Computed values

Crystal  Symmetry  System  Theory  net magnetic moment μ [μ_B/atom]  expt.
NiPt  R-3m  -  PBEsol  0.51  Ni0.5Pt0.5 (alloy, Fm-3m): saturation moment per atom 0.22 μB (average moment per atom)
Fe4Co3Ni  Cmmm  +0.75% uniaxial strain along [010]  r2SCAN  2.29  -
Fe₄GeMgO₈  F-43m  ferromagnetic configuration  r2SCAN  1.29  -
BiFe₂LaO₆  R3  ferromagnetic configuration  HSE03  1.00  -
ferric niobate  F222  -  HSE06  0.00  -
Mn₅O₁₄Tl₃  P31m  -  PBE+U  0.46  -
CrHfN₃Zr  P3m1  +1.5% [1-100] uniaxial strain  PBEsol  0.00  -
Mn2IrCu  Pmmm  +2.4% uniaxial strain along [100]  PBE  0.00  -
As₂FeMn₂O₉  I4cm  -  PBE+U  1.00  -
Cr2AlAs  P21  -3% biaxial strain in the (100) plane  rSCAN  0.57  -
AsCrPt  P-62m  -  LDA  1.06  -
Ag₂CoCu  Pmm2  -  PBE  0.40  -